| Formula | Symmetry | Case | observed | Functional | Remark | Result |
|---|---|---|---|---|---|---|
| Ba2RuTaO6 | P4/mmm | +2% biaxial strain in the (001) plane | - | SCAN | - | density of states within about 0.2 eV of the Fermi level 0.476 states/eV per atom; largest spin moment on one atom 0.000 μB |
| B4 MgO | - | pressurized to 1.5 GPa | - | WC | - | mean electron effective mass 0.35 m_e |
| ZrSSe | C2/m | - | - | PBE+D3(BJ) | - | formation energy -1.50 eV/atom |
| NbGaO4 | Pmc21 | sheared by +1.5% between the [100] and [010] axes | - | PBEsol | doubtful | mean electron effective mass 2.38 m_e |
| Ga4Rh6YLa | P6/mmm | - | - | WC | doubtful: it includes the strain energy of another functional's geometry | formation energy -0.79 eV/atom |
| MoTaS4 | P-6m2 | - | - | PBE+D3(BJ) | - | volume 18.0 Å³/atom |
| TaNbN2 | Imm2 | - | - | PBEsol | - | density of states within about 0.4 eV of the Fermi level 0.118 states/eV per atom; energy relative to the P-6m2 order with 25% unlike pairs 0.466 meV/atom |
| In4PSb3 | P-4m2 | - | - | r2SCAN | - | volume 32.7 Å³/atom |
| delafossite AlAuO2 | R-3m | initial structure: C2/m | - | PBEsol | - | density 9.600 g/cm³; mean distance to the nearest neighbour 1.966 Å; lattice constant a 2.898 Å; lattice constant c 18.26 Å; shortest distance from Au to another atom 2.098 Å |
| Mo3VS5Se3 | P3m1 | - | - | PBE+D3(BJ) | - | density of states within about 0.4 eV of the Fermi level 0.154 states/eV per atom; spin polarisation near the Fermi level -20.29 %; largest spin moment on one atom 0.715 μB |
| tetragonal TiPbO3 | - | uniaxially strained by +2.4% along [001] | unstrained TiPbO3 (P4mm): volume = 12.68 Å³/atom (298 K, diffraction) | PBE | - | volume 14.3 Å³/atom |
| rock-salt InN | - | pressurized to 3 GPa | InN (F-43m): highest zone-centre phonon = 457 cm⁻¹ (film, Raman scattering) | GFN1-xTB (tight binding) | without LO-TO splitting | highest zone-center phonon frequency 269 cm-1 |